Computed values

With r2SCAN, we obtain for CrB-type CaSi (P = 8 GPa) a density of states N(E) averaged over approximately EF ± 0.2 eV of 0.373 states/eV per atom.
With GFN1-xTB (tight binding), we obtain for rhombohedral Ge7Si3 [R3m] (-0.5% biaxial strain parallel to (11-20)) a strain-induced change in total energy of 0.527 meV/atom and an average in-plane stress (tensile positive) of -0.709 GPa.
With PBEsol, we obtain for orthorhombic Pb2BiTaO6 [Amm2] (-0.5% biaxial strain parallel to (001)) a V/N of 16.6 A^3/atom.
In experiments on CrN (Fm-3m), the bulk modulus is 257 GPa (powder, 300 K, synchrotron X-ray diffraction in a large-volume press). With PET-OMat-S (machine-learned potential), we obtain for B1 CrN (remark: not the ground state) a bulk modulus B0 of 202 GPa.
With SevenNet-l3i5 (machine-learned potential), we obtain for SnSi5C6 [Cm] (+1.5% uniaxial strain along [001]) a V/N of 11.4 A^3/atom.
Calculations on hexagonal CdSiN2 [P-6m2] with PET-MAD-S 1.6 (machine-learned potential) (remark: doubtful: it includes the strain energy of another functional's geometry) yield a formation energy per atom of 0.98 eV/atom.
With r2SCAN, we obtain for hexagonal TiMoGe2 [P-6m2] (+1.6% biaxial strain parallel to (0001)) a density of states N(E) averaged over approximately EF ± 0.2 eV of 0.605 states/eV per atom, a Fermi-surface average of vF of 3.865 10⁵ m/s, a strain-induced change in total energy of 2.433 meV/atom and an average in-plane stress (tensile positive) of 1.597 GPa.
Calculations on orthorhombic HfSiO4 [Cmmm] with GW (G0W0@PBE) yield a calculated direct band gap of 3.752 eV.
Calculations on orthorhombic TlInSeTe [Ima2] with HSE06@PBE yield a calculated direct band gap of 0.734 eV.
With PBE, we obtain for tetragonal Ba3HfTi2O9 [P4mm] (-2.4% biaxial strain parallel to (001)) a V/N of 13.8 A^3/atom.
With PET-OMat-S (machine-learned potential), we obtain for hexagonal Cs5AgSe3 [P-62m] a V/N of 48.1 A^3/atom.
With LDA, we obtain for PbRu2SnO6 [P4/mmm] a V/N of 11.7 A^3/atom.
Calculations on a two-dimensional structure of SnGeSb4Te8 with HSE06 yield a CBM depth below vacuum of 4.06 eV.
With PBE+D3(BJ), we obtain for Tl2Na2OBr2 [I4/mmm] a density ρ of 5.186 g cm⁻³, a mean NN distance of 2.504 angstrom, an a of 5.256 angstrom, a lattice parameter c of 14.62 angstrom and an average Tl-site bond length (2 nearest neighbors) of 2.628 angstrom.
With PBE, we obtain for orthorhombic Sc4Fe2InAl [Pmmm] (ε_biax = +2.4% in the (010) plane, all other strains zero) (remark: doubtful) a density of states N(E) averaged over approximately EF ± 0.2 eV of 0.399 states/eV per atom.
Experimentally, PtZn (P4/mmm) has a volume of 14.40 Å³/atom (diffraction). With PBEsol, we obtain for rhombohedral PtZn [R-3m] a V/N of 14.3 A^3/atom.
With r2SCAN, we obtain for orthorhombic Au3Cu3Sn2 [Amm2] (-4.5% strain applied along the [010] axis) a density of states N(E) averaged over approximately EF ± 0.2 eV of 0.257 states/eV per atom, a strain-induced change in total energy of 5.000 meV/atom and an axial stress under uniaxial loading (tensile positive) of -2.373 GPa.
With vdW-DF, we obtain for orthorhombic CuAl4 [Ccce] (keeping the PtAl4 lattice) (remark: doubtful: the k-mesh, or the interpolation on it, may be too coarse) a density of states N(E) averaged over approximately EF ± 0.2 eV of 0.355 states/eV per atom.
Calculations on cubic ScN [Fm-3m] (P = 9 GPa) with AM05 yield an electronic density of states at the Fermi level N(EF) of 0.033 states/eV per atom.
Calculations on a two-dimensional structure of Sb6STe8 with TPSS yield an ionization potential of 4.89 eV.
With MACE-MPA-0+D3(BJ) (machine-learned potential), we obtain for tetragonal In4NPAs2 [I-4] a modulus of rigidity (Hill average) of 26.23 GPa, a polycrystalline Young's modulus (Hill) of 70.42 GPa, a C11 of 95.41 GPa, a C12 of 63.69 GPa, a C13 of 63.49 GPa and a C33 of 98.44 GPa.
Calculations on tetragonal Sn2SrCaTi4O12 [I4/mmm] with HSE06 yield a calculated E_gap of 2.39 eV.
With LDA, we obtain for rhombohedral AgTaO3 [R-3c] an average electron effective mass of 0.44 m0.
With SevenNet-l3i5 (machine-learned potential), we obtain for orthorhombic AgCuHgI4 [P222] (+1.6% biaxial strain parallel to (100)) a V/N of 38.3 A^3/atom.